Computed values

When Cs4HgBi2 (space group R-3m) is calculated with a learned potential, Reuss's bound at 300 K, on a structure that the potential relaxed and DFT didn't, the Reuss bulk modulus at 300 K by a learned potential is 10.2 GPa. We ran a learned potential, Reuss's bound at 300 K, on a structure that the potential relaxed and DFT didn't on monoclinic FePO₄ and found that its Reuss bulk modulus at 300 K by a learned potential is 52.1 GPa. As measured, FePO4 (P3121) has a bulk modulus of 24.2 GPa (high-pressure neutron powder diffraction). We ran a learned potential, Reuss's bound at 300 K, on a structure that the potential relaxed and DFT didn't on NiPtAl₃ (space group P3̄m1) and found that its Reuss bulk modulus at 300 K by a learned potential is 146.7 GPa. We ran PET-OMat, Reuss's bound at 300 K, on a structure that the potential relaxed and DFT didn't on Fe₃TiO₆ (space group P1) and found that its Reuss bulk modulus at 300 K by a learned potential is 153.8 GPa. When FeRuO₄ (space group Cmmm) is calculated with PET-OMat, Reuss's bound at 300 K (on a structure that the potential relaxed and DFT didn't), the Reuss bulk modulus at 300 K by a learned potential is 175 GPa. When jervisite (NaScSi₂O₆) is calculated with PET-OMAD, Reuss's bound at 300 K (on a structure that the potential relaxed and DFT didn't), the Reuss bulk modulus at 300 K by a learned potential is 98 GPa. When MnO₂ (space group P2/m) is calculated with PET-OMat, Reuss's bound at 300 K (on a structure that the potential relaxed and DFT didn't), the Reuss bulk modulus at 300 K by a learned potential is 74 GPa. In experiments on MnO2 (phase not stated), the bulk modulus is 340 GPa (polycrystal, adiabatic, Birch-Murnaghan fit, initial density 4.31 g/cm3, shock-wave Hugoniot). When NbSbO₄F₂ (space group Ima2) is calculated with PET-OMAD, Reuss's bound at 300 K (on a structure that the potential relaxed and DFT didn't), the Reuss bulk modulus at 300 K by a learned potential is 73 GPa. We ran PET-OMAD, Reuss's bound at 300 K (on a structure that the potential relaxed and DFT didn't) on InVO₄-III and found that its Reuss bulk modulus at 300 K by a learned potential is 75 GPa. Experimentally, it has a bulk modulus of 69 GPa (CrVO4-type). When TiVB₄ (space group P6/mmm) is calculated with PET-OMAD, Reuss's bound at 300 K (on a structure that the potential relaxed and DFT didn't), the Reuss bulk modulus at 300 K by a learned potential is 231 GPa. We ran a learned potential, Reuss's bound at 300 K, on a structure that the potential relaxed and DFT didn't on Ba₄Mo₁₃O₁₄N₇ (space group P4/mmm) and found that its Reuss bulk modulus at 300 K by a learned potential is 228.1 GPa. When Cu₄SiAs₂P₆ (space group P1̄) is calculated with a learned potential, Reuss's bound at 300 K, on a structure that the potential relaxed and DFT didn't, the Reuss bulk modulus at 300 K by a learned potential is 86.7 GPa. We ran PET-MAD, Reuss's bound at 300 K (on a structure that the potential relaxed and DFT didn't) on KBiTi2O6 (space group Pmm2) and found that its Reuss bulk modulus at 300 K by a learned potential is 37 GPa. When BaZr(BO3)2 (space group R-3) is calculated with PET-OMAD, Reuss's bound at 300 K (on a structure that the potential relaxed and DFT didn't), the Reuss bulk modulus at 300 K by a learned potential is 71 GPa.